First-principles data

At the GW (G0W0@PBE) level, Ba2ZrTiO6 [Fm-3m] (+3% uniaxial strain along [001], other dimensions held) shows a computed band-gap energy of 3.70 eV. In the lab, unstrained Ba2ZrTiO6 (alloy, Pm-3m) shows a band gap of 3.3 eV (diffuse reflectance).